formula	space group	case	method	remark	result	observed
AlY3Mg2	P-3m1, no. 164	-	WC	-	bulk modulus 52 GPa	-
SrGe2I6	C2/m, no. 12	biaxially strained by +2% in the (001) plane, cell otherwise fixed	B3LYP	-	computed minimum direct band gap 3.516 eV	-
HfMnRhFe	F-43m	-	DFT-r2SCAN	-	crystal density 10.98 g cm⁻³; average nearest-neighbour interatomic distance 2.681 angstrom; a-axis length 6.191 angstrom; average nearest-neighbor distance at the 8-coordinate Fe site 2.681 angstrom	-
MgNi5	Cmmm	-	SevenNet-0 (machine-learned potential)	-	mean atomic volume 11.6 Å³ per atom	-
W3NbS3Se5	P3m1, no. 156	biaxially strained by +2% in the (0001) plane, cell otherwise fixed	HSE06+D3(BJ)	-	computed energy gap 0.00 eV	-
In2Co2Ir2ZrHf	P-4m2, no. 115	-	DFT-PBEsol	-	a-axis length 4.482 angstrom; cell length c 6.352 angstrom; crystal density 13.03 g cm⁻³; average nearest-neighbour interatomic distance 2.742 angstrom; shortest In–neighbor distance in the first coordination shell 2.737 angstrom; longest In–neighbour distance in the first coordination sphere 2.757 angstrom	-
Zn2CdSeTe2	P3m1, no. 156	uniaxial [11-20] strain of +1.5%, laterally clamped	DFT-HSE06	-	average nearest-neighbour interatomic distance 2.636 angstrom; shortest Se–neighbor distance in the first coordination shell 2.594 angstrom; longest Se–neighbour distance in the first coordination sphere 2.657 angstrom	-
hexagonal Mn3Ge	P63/mmc	+0.75% uniaxial strain along [0001]	MS-PBEl	-	density of states within about 0.2 eV of the Fermi energy 0.651 states/eV per atom; spin polarisation in the vicinity of the Fermi level -15.82 %; highest spin magnetic moment among all atomic sites 3.291 μ_B	unstrained Mn3Ge (hexagonal, P63/mmc): ordered moment = 2 μB (for Mn, neutron diffraction)
Hg2Mn4S5Se	P3m1, no. 156	-	DFT-r2SCAN	-	ΔEf -0.76 eV per atom	-
GaIn2PtZr4	P4/mmm, no. 123	-	PET-MAD-S 1.6 (machine-learned potential)	-	mean atomic volume 20.3 Å³ per atom	-
Sn4Sc8TeSe3	R-3m, no. 166	-	DFT-r2SCAN	-	ΔEf -1.18 eV per atom	-
MoPtO4	P2/c, no. 13	lattice fixed to that of NiMoO4	DFT-r2SCAN	-	density of states within about 0.4 eV of the Fermi energy 0.225 states/eV per atom	-
Fe3S4	R-3m	-	rVV10	-	ΔEf -0.33 eV per atom	-
NiPt3Se4	Fmmm	on the lattice of NiPt3S4	DFT-r2SCAN	-	computed energy gap 0.00 eV	-
Li4BaAs2	R-3m, no. 166	-	PET-OMat-S (machine-learned potential)	-	second-order elastic constant C44 23.21 GPa; VRH Poisson's ratio 0.172; polycrystalline longitudinal sound velocity 4.490 km/s; polycrystalline transverse sound velocity 2.825 km/s; Debye temperature ΘD from the average sound velocity 336.0 K	-
NiRu2Hf3	P4/mmm, no. 123	-	DFT-r2SCAN	-	density of states within about 0.4 eV of the Fermi energy 0.599 states/eV per atom	-
ZnNi8	I4/mmm, no. 139	-	DFT-r2SCAN	-	density of states within about 0.2 eV of the Fermi energy 1.144 states/eV per atom; spin polarisation in the vicinity of the Fermi level -70.23 %; highest spin magnetic moment among all atomic sites 0.615 μ_B	-
tungsten diboride	R-3m, no. 166	-	DFT (LDA)	-	density of states within about 0.2 eV of the Fermi energy 0.134 states/eV per atom	-
Al7Co2Mn2	C2/m, no. 12	(001)-plane biaxial strain: -1%	DFT-r2SCAN	-	a-axis length 6.158 angstrom; b 7.632 angstrom; cell length c 6.459 angstrom; crystal density 4.693 g cm⁻³; average nearest-neighbour interatomic distance 2.425 angstrom; shortest Al–neighbor distance in the first coordination shell 2.383 angstrom	-
Tl2KCsSe4	I422, no. 97	I422 configuration, 33% heteroatomic pairs	DFT-PBEsol	-	ΔEf -0.64 eV per atom	-
V3Ti3Ge5	C2/m, no. 12	-	DFT-PBE	-	total magnetic moment per atom 0.00 Bohr magnetons per atom	-
Sn2InNi2	P3m1, no. 156	-	OFR2	-	ΔEf -0.11 eV per atom	-
Ni2Mg	Pnma, no. 62	-	PET-OMat-S (machine-learned potential)	-	frequency of the lowest Γ-point optical mode (negative values denote imaginary frequencies) 75.20 cm-1	-
HgCdS2	P2_1/m, no. 11	-	HSEsol	-	computed minimum direct band gap 1.374 eV; hole conductivity effective mass (directional harmonic mean) 0.353 mₑ	-
L12 GaFe3	-	uniaxial strain ∥ [111]: +1.5%	DFT-PBEsol	-	mean atomic volume 11.8 Å³ per atom	unstrained GaFe3 (Pm-3m): volume = 12.67 Å³/atom (diffraction)
V3Ag2	I4/mmm	on the lattice of Ti3Ag2	DFT-PBEsol	-	bulk modulus 70 GPa	-
InPd4Au	Cmmm, no. 65	-	DFT-PBEsol	-	density of states within about 0.2 eV of the Fermi energy 0.463 states/eV per atom; Voigt–Reuss–Hill shear modulus 51.12 GPa; aggregate Young's modulus Y (VRH) 139.9 GPa; VRH Poisson's ratio 0.369; polycrystalline longitudinal sound velocity 4.345 km/s; polycrystalline transverse sound velocity 1.982 km/s	-
C2I4O2Pt2	C2/c, no. 15	(010)-plane biaxial strain: -1.6%	rVV10	doubtful	effective mass of electrons 2.23 mₑ	-
MnHgH6	C2/m, no. 12	-	PBEsol+DMFT	-	maximum long-time d-shell magnetic moment in the paramagnetic phase 3.328 μ_B; largest equal-time local magnetic moment of any d shell 3.509 μ_B	-
VFeSb2O8F2	P-1, no. 2	-	DFT-PBEsol	-	crystal density 4.789 g cm⁻³; average nearest-neighbour interatomic distance 1.860 angstrom; a-axis length 5.276 angstrom; b 5.967 angstrom; cell length c 6.513 angstrom; average nearest-neighbor distance at the 4-coordinate Sb site 1.983 angstrom	-
TiAgCa4N2	Amm2, no. 38	lattice fixed to that of Ca4AgSnN2	DFT-PBEsol	-	total magnetic moment per atom 0.38 Bohr magnetons per atom	-
Sn4Ni4Y3	Immm, no. 71	-	MACE-MPA-0 (machine-learned potential)	-	bulk modulus 97 GPa	-